{"compound": "zinc(II) sulfide", "space_group": "#156", "system": "-1% equibiaxial strain in (11-20)", "lab value": "unstrained ZnS (phase not stated): density 4.088 g/cm³ (single crystal, 300 K)", "method": "r2SCAN", "unit-cell edge length a [angstrom]": 3.789, "unit cell dimension c [angstrom]": 30.82, "ρ [g cm⁻³]": 4.184, "average distance from each atom to its closest neighbor [angstrom]": 2.321, "minimum first-shell coordination distance d_min of S [angstrom]": 2.320, "longest S–neighbour distance in the first coordination sphere [angstrom]": 2.330}
{"compound": "PtSr2H4", "space_group": "#139", "system": "-2% equibiaxial strain in (001)", "method": "HSE06", "unit-cell edge length a [angstrom]": 3.760, "unit cell dimension c [angstrom]": 14.20, "ρ [g cm⁻³]": 6.193, "average distance from each atom to its closest neighbor [angstrom]": 2.082, "minimum first-shell coordination distance d_min of Sr [angstrom]": 2.405, "longest Sr–neighbour distance in the first coordination sphere [angstrom]": 2.688}
{"compound": "Sn2SiGe2", "space_group": "R3m", "system": "at 4 GPa", "method": "r2SCAN", "unit-cell edge length a [angstrom]": 4.143, "unit cell dimension c [angstrom]": 51.26, "ρ [g cm⁻³]": 5.371, "average distance from each atom to its closest neighbor [angstrom]": 2.495, "minimum first-shell coordination distance d_min of Sn [angstrom]": 2.534, "longest Sn–neighbour distance in the first coordination sphere [angstrom]": 2.751}
{"compound": "tin(II) sulfide", "space_group": "#36", "system": "-3% equibiaxial strain in (001)", "lab value": "unstrained SnS (Pnma): density 5.08 g/cm³ (288 to 298 K)", "method": "r2SCAN+rVV10", "unit-cell edge length a [angstrom]": 3.861, "cell parameter along the b axis [angstrom]": 11.13, "unit cell dimension c [angstrom]": 4.499, "ρ [g cm⁻³]": 5.180, "average distance from each atom to its closest neighbor [angstrom]": 2.604, "minimum first-shell coordination distance d_min of S [angstrom]": 2.604}
{"compound": "NiCuTe", "space_group": "F-43m", "system": "at 15 GPa", "method": "r2SCAN", "unit-cell edge length a [angstrom]": 5.630, "ρ [g cm⁻³]": 9.297, "average distance from each atom to its closest neighbor [angstrom]": 2.438, "minimum first-shell coordination distance d_min of Te [angstrom]": 2.438, "longest Te–neighbour distance in the first coordination sphere [angstrom]": 2.438, "relative volume variation [%]": -9.710}
{"compound": "2H-molybdenum(IV) telluride", "lab value": "a = 3.52, c = 13.97 Å (hexagonal), density 7.7 g/cm³", "method": "r2SCAN+rVV10", "unit-cell edge length a [angstrom]": 3.546, "unit cell dimension c [angstrom]": 14.21, "ρ [g cm⁻³]": 7.538, "average distance from each atom to its closest neighbor [angstrom]": 2.724, "minimum first-shell coordination distance d_min of Te [angstrom]": 2.724, "longest Te–neighbour distance in the first coordination sphere [angstrom]": 2.724}
{"compound": "Mg3ZnO4", "space_group": "Pm", "method": "r2SCAN", "unit-cell edge length a [angstrom]": 5.103, "cell parameter along the b axis [angstrom]": 3.274, "unit cell dimension c [angstrom]": 5.652, "ρ [g cm⁻³]": 3.557, "average distance from each atom to its closest neighbor [angstrom]": 1.967, "conventional unit-cell parameter β [degrees]": 90.00}
{"compound": "NbTa2CN2", "space_group": "#8", "method": "r2SCAN", "unit-cell edge length a [angstrom]": 7.715, "cell parameter along the b axis [angstrom]": 2.976, "unit cell dimension c [angstrom]": 5.898, "ρ [g cm⁻³]": 12.45, "average distance from each atom to its closest neighbor [angstrom]": 2.230, "conventional unit-cell parameter β [degrees]": 102.9}
{"compound": "TlHF2", "space_group": "#166", "system": "[0001] axis strained uniaxially by -1%", "method": "r2SCAN", "unit-cell edge length a [angstrom]": 4.300, "unit cell dimension c [angstrom]": 14.54, "ρ [g cm⁻³]": 5.209, "average distance from each atom to its closest neighbor [angstrom]": 1.552, "minimum first-shell coordination distance d_min of Tl [angstrom]": 2.796, "longest Tl–neighbour distance in the first coordination sphere [angstrom]": 2.796}
{"compound": "SiH3I", "space_group": "#31", "system": "4.5 GPa", "method": "HSE06+D3", "unit-cell edge length a [angstrom]": 6.381, "cell parameter along the b axis [angstrom]": 5.666, "unit cell dimension c [angstrom]": 4.046, "ρ [g cm⁻³]": 3.588, "average distance from each atom to its closest neighbor [angstrom]": 1.661, "minimum first-shell coordination distance d_min of H [angstrom]": 1.470}
{"compound": "ordered Hf1.5Ti0.5Rh", "space_group": "#99", "system": "-1.5% equibiaxial strain in (001)", "method": "r2SCAN", "unit-cell edge length a [angstrom]": 3.149, "unit cell dimension c [angstrom]": 10.62, "ρ [g cm⁻³]": 12.44, "average distance from each atom to its closest neighbor [angstrom]": 2.769, "minimum first-shell coordination distance d_min of Ti [angstrom]": 2.697, "longest Ti–neighbour distance in the first coordination sphere [angstrom]": 3.564}
{"compound": "AuCoCaGe2", "space_group": "#22", "method": "PBEsol", "unit-cell edge length a [angstrom]": 5.842, "cell parameter along the b axis [angstrom]": 5.852, "unit cell dimension c [angstrom]": 10.44, "ρ [g cm⁻³]": 8.213, "average distance from each atom to its closest neighbor [angstrom]": 2.616, "mean nearest-neighbour (NN) distance of gold for a coordination number of 4 [angstrom]": 2.476}
{"compound": "Al4NiTi", "space_group": "#38", "method": "r2SCAN", "unit-cell edge length a [angstrom]": 3.834, "cell parameter along the b axis [angstrom]": 3.925, "unit cell dimension c [angstrom]": 11.50, "ρ [g cm⁻³]": 4.117, "average distance from each atom to its closest neighbor [angstrom]": 2.581}
{"compound": "FeIn3", "space_group": "P42/mnm", "method": "r2SCAN", "unit-cell edge length a [angstrom]": 6.819, "unit cell dimension c [angstrom]": 7.161, "ρ [g cm⁻³]": 7.985, "average distance from each atom to its closest neighbor [angstrom]": 2.605}
{"compound": "AlBNP", "space_group": "#156", "system": "20 GPa", "method": "r2SCAN", "unit-cell edge length a [angstrom]": 3.060, "unit cell dimension c [angstrom]": 5.140, "ρ [g cm⁻³]": 3.297, "average distance from each atom to its closest neighbor [angstrom]": 1.725, "minimum first-shell coordination distance d_min of P [angstrom]": 1.915, "longest P–neighbour distance in the first coordination sphere [angstrom]": 1.915}
{"compound": "chalcopyrite zinc silicon nitride", "system": "+1% equibiaxial strain in (001)", "method": "r2SCAN", "unit-cell edge length a [angstrom]": 4.488, "unit cell dimension c [angstrom]": 8.208, "ρ [g cm⁻³]": 4.880, "average distance from each atom to its closest neighbor [angstrom]": 1.825, "minimum first-shell coordination distance d_min of N [angstrom]": 1.749, "longest N–neighbour distance in the first coordination sphere [angstrom]": 1.749}
{"compound": "Ge2As2Te5", "space_group": "#164", "system": "[11-20] axis strained uniaxially by -2.25%", "lab value": "unstrained Ge2As2Te5 (trigonal, P-3m1): a = 4.084, c = 17.01 Å, density 6.3 g/cm³ (X-ray density)", "method": "r2SCAN+rVV10", "unit-cell edge length a [angstrom]": 4.104, "unit cell dimension c [angstrom]": 17.02, "ρ [g cm⁻³]": 6.332, "average distance from each atom to its closest neighbor [angstrom]": 2.866, "minimum first-shell coordination distance d_min of As [angstrom]": 2.802, "longest As–neighbour distance in the first coordination sphere [angstrom]": 3.013}
{"compound": "TaNb2", "space_group": "#12", "system": "[100] axis strained uniaxially by +1.5%", "method": "r2SCAN", "unit-cell edge length a [angstrom]": 4.734, "cell parameter along the b axis [angstrom]": 4.631, "unit cell dimension c [angstrom]": 5.480, "ρ [g cm⁻³]": 11.23, "average distance from each atom to its closest neighbor [angstrom]": 2.834, "minimum first-shell coordination distance d_min of Ta [angstrom]": 2.851}
{"compound": "ZrMoS4", "space_group": "Pmmn", "method": "r2SCAN+D3(BJ)", "unit-cell edge length a [angstrom]": 3.339, "cell parameter along the b axis [angstrom]": 12.10, "unit cell dimension c [angstrom]": 5.910, "ρ [g cm⁻³]": 4.388, "average distance from each atom to its closest neighbor [angstrom]": 2.448, "minimum first-shell coordination distance d_min of Mo [angstrom]": 2.424}
{"compound": "GaTi7N2", "space_group": "#225", "method": "r2SCAN", "unit-cell edge length a [angstrom]": 8.255, "ρ [g cm⁻³]": 5.111, "average distance from each atom to its closest neighbor [angstrom]": 2.235}
{"compound": "SrPdCuGe2", "space_group": "I-4m2", "system": "at 12 GPa", "method": "r2SCAN", "unit-cell edge length a [angstrom]": 4.172, "unit cell dimension c [angstrom]": 9.896, "ρ [g cm⁻³]": 7.769, "average distance from each atom to its closest neighbor [angstrom]": 2.585, "minimum first-shell coordination distance d_min of Cu [angstrom]": 2.433, "longest Cu–neighbour distance in the first coordination sphere [angstrom]": 2.433}
{"compound": "Al4GaN2P3", "space_group": "#119", "method": "r2SCAN", "unit-cell edge length a [angstrom]": 3.579, "unit cell dimension c [angstrom]": 24.60, "ρ [g cm⁻³]": 3.147, "average distance from each atom to its closest neighbor [angstrom]": 2.122}
{"compound": "AgCu4Al3", "space_group": "P3m1", "method": "r2SCAN", "unit-cell edge length a [angstrom]": 2.745, "unit cell dimension c [angstrom]": 16.86, "ρ [g cm⁻³]": 6.685, "average distance from each atom to its closest neighbor [angstrom]": 2.588}
{"compound": "ordered Sn0.5Si0.5O2", "space_group": "#82", "method": "HSE06", "unit-cell edge length a [angstrom]": 5.314, "unit cell dimension c [angstrom]": 7.821, "ρ [g cm⁻³]": 3.170, "average distance from each atom to its closest neighbor [angstrom]": 1.672}
{"compound": "ordered SnSe0.75S0.25", "space_group": "#8", "method": "PBEsol", "unit-cell edge length a [angstrom]": 15.78, "cell parameter along the b axis [angstrom]": 3.859, "unit cell dimension c [angstrom]": 11.29, "ρ [g cm⁻³]": 4.994, "average distance from each atom to its closest neighbor [angstrom]": 2.674, "conventional unit-cell parameter β [degrees]": 134.0}
{"compound": "InPS4", "space_group": "#82", "system": "[001] axis strained uniaxially by +1.5%", "lab value": "unstrained InPS4 (I-4): a = 5.6, c = 9.02 Å (structure determination); unstrained InPS4 (tetragonal, I-4): density 3.16 g/cm³", "method": "r2SCAN", "unit-cell edge length a [angstrom]": 5.701, "unit cell dimension c [angstrom]": 9.182, "ρ [g cm⁻³]": 3.050, "average distance from each atom to its closest neighbor [angstrom]": 2.120, "minimum first-shell coordination distance d_min of In [angstrom]": 2.499, "longest In–neighbour distance in the first coordination sphere [angstrom]": 2.499}
{"compound": "ordered Zr3Ga0.5Al0.5", "space_group": "#187", "method": "r2SCAN", "unit-cell edge length a [angstrom]": 6.176, "unit cell dimension c [angstrom]": 5.054, "ρ [g cm⁻³]": 6.407, "average distance from each atom to its closest neighbor [angstrom]": 3.006}
{"compound": "Zn3BeTe4", "space_group": "#215", "method": "r2SCAN", "unit-cell edge length a [angstrom]": 6.001, "ρ [g cm⁻³]": 5.499, "average distance from each atom to its closest neighbor [angstrom]": 2.543, "minimum first-shell coordination distance d_min of Be [angstrom]": 2.487, "longest Be–neighbour distance in the first coordination sphere [angstrom]": 2.487}
{"compound": "wurtzite magnesium selenide", "space_group": "#186", "lab value": "a = 4.145, c = 6.723 Å (hexagonal); MgSe (cubic): density 4.2 g/cm³", "method": "HSE06", "unit-cell edge length a [angstrom]": 4.229, "unit cell dimension c [angstrom]": 6.813, "ρ [g cm⁻³]": 3.251, "average distance from each atom to its closest neighbor [angstrom]": 2.577, "minimum first-shell coordination distance d_min of Mg [angstrom]": 2.577, "longest Mg–neighbour distance in the first coordination sphere [angstrom]": 2.583}
{"compound": "In7P2As3Sb2", "space_group": "#160", "system": "[1-100] axis strained uniaxially by -0.75%", "method": "r2SCAN", "unit-cell edge length a [angstrom]": 4.348, "unit cell dimension c [angstrom]": 75.17, "ρ [g cm⁻³]": 5.370, "average distance from each atom to its closest neighbor [angstrom]": 2.633, "minimum first-shell coordination distance d_min of P [angstrom]": 2.565, "longest P–neighbour distance in the first coordination sphere [angstrom]": 2.633}
{"compound": "Y3MgN", "space_group": "#221", "method": "r2SCAN", "unit-cell edge length a [angstrom]": 4.880, "ρ [g cm⁻³]": 4.359, "average distance from each atom to its closest neighbor [angstrom]": 2.642, "minimum first-shell coordination distance d_min of Mg [angstrom]": 3.450, "longest Mg–neighbour distance in the first coordination sphere [angstrom]": 3.450}
{"compound": "L12 Ni3Ge", "space_group": "#221", "system": "[111] axis strained uniaxially by +1.6%", "lab value": "unstrained Ni3Ge (ordered Cu3Au type, Pm-3m): a = 3.57 Å", "method": "r2SCAN", "unit-cell edge length a [angstrom]": 3.542, "ρ [g cm⁻³]": 9.295, "average distance from each atom to its closest neighbor [angstrom]": 2.488, "minimum first-shell coordination distance d_min of Ge [angstrom]": 2.488, "longest Ge–neighbour distance in the first coordination sphere [angstrom]": 2.521, "average transverse strain [%]": -0.401}